With r2SCAN+rVV10, we obtain for KMgI3 in #194 a volume of 38.6 Å³/atom.
With HSE06 hybrid DFT, we obtain for Y2Be2O5 in #7 a calculated least direct gap of 3.26 eV.
With r2SCAN+rVV10, we obtain for Bi6Cd3Te2Cl8 in #12 a volume of 30.1 Å³/atom.
With r2SCAN meta-GGA, we obtain for Cu2SiTe3 in #9 a density of 5.73 g/cm³, an energy above competing phases of 21 meV/atom and a cohesive energy of 3.32 eV/atom. When Cu2SiTe3 (cubic) is measured, the density is 5.47 g/cm³ (possibly tetragonal).
Calculations on Zr4FeNi in #97 with r2SCAN meta-GGA yield a calculated band gap of 0.00 eV.
With r2SCAN meta-GGA, we obtain for LaClF2 in #63 a calculated least direct gap of 5.04 eV.
Calculations on Li3Ni4O7 in R3 with r2SCAN+U+rVV10 fit to orders yield a magnon bandwidth by the fit to orders of 260 meV.
Calculations on D03 Fe3Co in Fm-3m with r2SCAN meta-GGA yield a calculated band gap of 0.00 eV.
With r2SCAN meta-GGA, we obtain for Ta2RuB2 in #139 a density of 12.32 g/cm³, an energy above competing phases of 771 meV/atom, a cohesive energy of 6.91 eV/atom and a states at Fermi level of 0.59 per eV per atom.
With r2SCAN+U, we obtain for CrV7O8 in C2/m a calculated band gap of 1.17 eV.
Calculations on La2NiMnO6 in P63/mmc with r2SCAN+rVV10 yield a volume of 12.2 Å³/atom.
With HSE06 hybrid DFT, we obtain for Cs3TlTeS in #11 a calculated band gap of 2.51 eV.
With r2SCAN meta-GGA, we obtain for caesium hexafluoroarsenate in #216 a formation energy of -2.64 eV/atom.
With r2SCAN meta-GGA, we obtain for Sc2RuTe2 in #122 a magnetic moment of 0.00 μB/atom.
With r2SCAN meta-GGA, we obtain for Ag3Sb in #63 a volume of 20.0 Å³/atom. As measured, Ag3Sb (Pmm2) has a volume of 18.69 Å³/atom (diffraction).
With DFT (PBE), we obtain for RbYTe2 in #194 a magnetic moment of 0.00 μB/atom.
With r2SCAN meta-GGA, we obtain for NaMoO3 in #221 a formation energy of -2.19 eV/atom.
Calculations on Tl2ZnI4 in P21 with DFT (PBE) yield a formation energy of -0.65 eV/atom.
With r2SCAN+U, we obtain for CsMnHP3O10 in C2 a calculated least direct gap of 1.54 eV.
Calculations on Li2MnTeSe in #105 with r2SCAN meta-GGA yield a density of 3.90 g/cm³, an energy above competing phases of 70 meV/atom and a cohesive energy of 3.26 eV/atom.
Calculations on Mn2Fe3Ge2 in #160 with DFT (PBE) yield a magnetic moment of 0.02 μB/atom.
Calculations on TlYTe2 in #140 with r2SCAN meta-GGA yield a volume of 36.1 Å³/atom.
Calculations on La2CuNiO5 in #12 with r2SCAN meta-GGA yield a largest atomic moment of 1.47 μB, a magnetisation of 0.00 T and a lead of parallel spins over the best other order of -97.8 meV per magnetic atom.
Calculations on Cs2VAl2As4 in #132 with r2SCAN+rVV10 (remark: the magnetic order is undecided) yield a magnetic moment of 0.11 μB/atom.